Calculations on CsKO8BrCl (space group R3m) with MACE-MPA-0+D3(BJ) (machine-learned potential) yield a volume of 18 Å³ per atom.
With PBEsol, we obtain for BaMgAg2Al (space group I-4m2, #119) (+1% strain applied along the [110] axis) a volume of 24 Å³ per atom.
With r2SCAN, we obtain for C15 LaIr2 a volume of 19 Å³ per atom. As measured, it has a volume of 18.92 Å³/atom (diffraction).
Calculations on In4GaSb5 (space group I-4) with PBEsol yield a volume of 33 Å³ per atom.
With OFR2, we obtain for Pt2Ni3B2 (space group C2/m) a volume of 10 Å³ per atom.
With LDA, we obtain for manganese monogermanide (MnGe) (space group Pm-3m, #221) a volume of 12 Å³ per atom.
With MACE-MPA-0 (machine-learned potential), we obtain for SnBi2PbO6 (space group R3) a volume of 17 Å³ per atom.
With PET-OMat-S (machine-learned potential), we obtain for Sc2Zr3Co2 (space group C2/m) (at 1.5 GPa) a volume of 19 Å³ per atom.
Calculations on ordered Cs0.5K0.5SnAs (space group P3m1, #156) with PET-OMat-S+D3(BJ) (machine-learned potential) yield a volume of 33 Å³ per atom.
With optB86b-vdW, we obtain for UPdSn (space group P6/mmm, #191) a volume of 20 Å³ per atom.
With PBEsol, we obtain for ordered Hg0.4Cd0.6Te (space group R3m, #160) a volume of 34 Å³ per atom.
With PBEsol, we obtain for Cu3Au-type PtNi3 (alternating spin-up and spin-down (111) planes) a volume of 12 Å³ per atom.